Computed values

| compound | space group | system | functional | remark | result | measured |
|---|---|---|---|---|---|---|
| hcp Ti | - | neutral Ti vacancy (V$_{Ti}$), pure-element reservoirs, 36-atom supercell | DFT-PBEsol | - | E$_{form}$ 2.19 eV | Ti (P63/mmc): vacancy formation energy = 1.27 eV |
| SnBiSbTe$_{4}$ | No. 160 | - | DFT (LDA) | doubtful: it includes the strain energy of another functional's geometry | ΔE$_{f}$ -0.18 eV per atom | - |
| PtTe | No. 166 | Ga-for-Pt substitution (Ga$_{Pt}$), site fraction 1/14 | DFT-PBE | - | DOS within ~0.4 eV of E$_{F}$ 0.465 states/eV per atom | - |
| CdHgTe2 | P-4m2 | Au substituting for Hg, 1 in 8 | DFT-PBE | - | unit-cell edge length a 4.677 Å; lattice parameter c 6.612 Å; average distance from the dopant site to its 4 nearest neighbors 2.750 Å; relative change in mean atomic volume -1.246 % | - |
| Na3AgIn2 | Fd-3m | Au substituting for Ag, 1 in 4 | DFT-r2SCAN | - | unit-cell edge length a 13.61 Å; average distance from the dopant site to its 6 nearest neighbors 2.920 Å; relative change in mean atomic volume -0.601 % | - |
| AlN | F-43m | C substituting for N, 1 in 27 | DFT-r2SCAN | - | substitution energy 5.18 eV | - |
| (0001)-oriented LuOF surface | No. 166 | 6.2-Å-thick slab | HSE06@PBE | - | E$_{vac}$ − E$_{VBM}$ 7.85 eV | - |
| trigonal Te | - | substitutional Br atom (Br$_{Te}$), site fraction 1/27 | DFT-PBEsol | - | calculated HOMO-LUMO energy gap ΔE$_{HL}$ 0.000 eV | - |
| CdCl2-type CoCl2 | R-3m | sheet, 2 layers | rev-vdW-DF2 | doubtful: the gap is so narrow that the bands may be crossed or inverted | calculated VBM–CBM gap 0.11 eV | CoCl2 (R-3m): band gap = 3.9 eV (film, 1 layer, scanning tunnelling spectroscopy at low temperature) |
| ZrTa$_{2}$C$_{3}$ | No. 59 | neutral Ta vacancy (V$_{Ta}$) (site 1 of 2), pure-element reservoirs, 24-atom supercell | DFT-PBE | - | E$_{form}$ 5.67 eV | - |
| (100)-oriented K$_{2}$HgO$_{2}$ surface | No. 139 | 7.8-Å-thick slab | DFT (LDA) | doubtful: it includes the strain energy of another functional's geometry | γ$_{surf}$ 0.45 J/m² | - |
| (110)-oriented D1a MoNi$_{4}$ surface | - | 4.1-Å-thick slab | DFT-PBE | - | avg. NN distance r$_{NN}$ 2.465 Å; distance between the top and bottom atomic planes of the slab 3.087 Å; shortest interatomic contact 2.462 Å | - |
| K$_{2}$WCl$_{6}$ | No. 225 | - | MS2 | - | DOS within ~0.4 eV of E$_{F}$ 0.811 states/eV per atom | - |
| In2SeS | R3m | - | rev-vdW-DF2 | doubtful: it includes the strain energy of another functional's geometry | ΔE$_{f}$ -0.53 eV per atom | - |
| FeGaF5 | C2/m | - | DFT-PBE | - | net magnetization 0.57 μ_B/atom | - |
| (11-20)-oriented wurtzite CdSe surface | - | 6.5-Å-thick slab | DFT-PBEsol | - | conduction band minimum below the vacuum level 4.09 eV | CdSe (P63mc): electron affinity = 4.95 eV (approximate value) |
| (11-20)-oriented ordered Ga$_{0.5}$Al$_{0.5}$P surface | No. 160 | 7.8-Å-thick slab | PET-OMat-S+D3(BJ) (machine-learned potential) | - | γ$_{surf}$ 1.09 J/m² | - |
| (010)-oriented NiSi surface | No. 59 | 11.4-Å-thick slab | DFT-PBE | doubtful: it includes the strain energy of another functional's geometry | γ$_{surf}$ 1.60 J/m² | - |
| ordered AlAs$_{0.375}$P$_{0.125}$Sb$_{0.5}$ | No. 160 | - | MACE-MPA-0 (machine-learned potential) | - | ΔE$_{f}$ -0.30 eV per atom | - |
| PdSe2 | Pa-3 | (010) surface, 9.4 Å film | DFT-PBE | - | DOS within ~0.2 eV of E$_{F}$ 0.413 states/eV per atom | - |
| 1T-PtSe2 | P-3m1 | In substituting for Pt, under +2.4% of biaxial strain in the (0001) plane, 1 in 9 | GFN1-xTB (tight binding) | - | DOS within ~0.4 eV of E$_{F}$ 0.319 states/eV per atom | - |
| ordered Cd$_{0.75}$Zn$_{0.25}$Cl$_{2}$ | No. 12 | two-dimensional crystal, number of layers: 2 | MACE-MPA-0+D3(BJ) (machine-learned potential) | - | cleaving energy 0.21 J/m² | - |
| (10-10)-oriented NiAs-type CrSb surface | - | 6.7-Å-thick slab | AM05 | - | work function φ 4.59 eV | - |
| SnMoS$_{4}$ | No. 187 | P-for-S substitution (P$_{S}$) (next to 3 Mo), site fraction 1/16 | DFT (LDA) | doubtful | total spin magnetic moment of the cell 0.003 μ_B; maximum local spin moment 0.000 μ_B | - |